YRu<sub>2</sub>Ga<sub>2</sub>C (P4/mmm) | LDA | average volume per atom: 15 Å3/atom
2H-VS<sub>2</sub> | LDA (remark: doubtful) | average volume per atom: 16 Å3/atom
SrCO<sub>3</sub> (R3m) | MS-PBEl | average volume per atom: 14 Å3/atom; vs expt.: SrCO3 (Pnma): volume = 12.95 Å³/atom (diffraction)
B<sub>4</sub>N<sub>2</sub>PAs (R3m), +2.4% uniaxial deformation along [11-20] | r²SCAN | average volume per atom: 9 Å3/atom
Zr<sub>8</sub>CoNi<sub>3</sub> (P422) | GGA-PBEsol | average volume per atom: 18 Å3/atom
Cu<sub>2</sub>SnBr<sub>6</sub> (R-3), at p = 8 GPa | HSE06+D3 | average volume per atom: 22 Å3/atom
2H-TaSe<sub>2</sub>, +0.8% uniaxial deformation along [1-100] | r²SCAN+D3(BJ) | average volume per atom: 22 Å3/atom; vs expt.: unstrained TaSe2 (P63/mmc): volume = 21.58 Å³/atom (diffraction)
ordered AlP<sub>0.75</sub>Sb<sub>0.25</sub> (P3m1) | WC | average volume per atom: 23 Å3/atom
montroydite (HgO) (Pnma), under biaxial strain of -1% in the (001) plane | HSE06+D3 | average volume per atom: 17 Å3/atom; vs expt.: unstrained HgO (Pnma): volume = 16.07 Å³/atom (diffraction)
NaPt2Te3 (R-3m) | r²SCAN+SOC | average volume per atom: 28 Å3/atom
Ca<sub>4</sub>SeSF<sub>4</sub> (Cmmm) | BEEF-vdW | average volume per atom: 18 Å3/atom
Sr2YAgSe4 (P2/m), at 8 GPa | r²SCAN | average volume per atom: 24 Å3/atom
YTe (P4/nmm) | LDA | average volume per atom: 27 Å3/atom; vs expt.: YTe (Fm-3m): volume = 28.57 Å³/atom (diffraction)
TiNbZn<sub>2</sub> (P4/mmm), +1% uniaxial deformation along [100] | OFR2 | average volume per atom: 15 Å3/atom
Ag<sub>2</sub>O<sub>3</sub> (Fdd2), under biaxial strain of -1% in the (100) plane | HSE | average volume per atom: 13 Å3/atom; vs expt.: unstrained Ag2O3 (Fdd2): volume = 12.36 Å³/atom (diffraction)
Zr<sub>3</sub>Te<sub>2</sub>Se (R32) | LDA | average volume per atom: 22 Å3/atom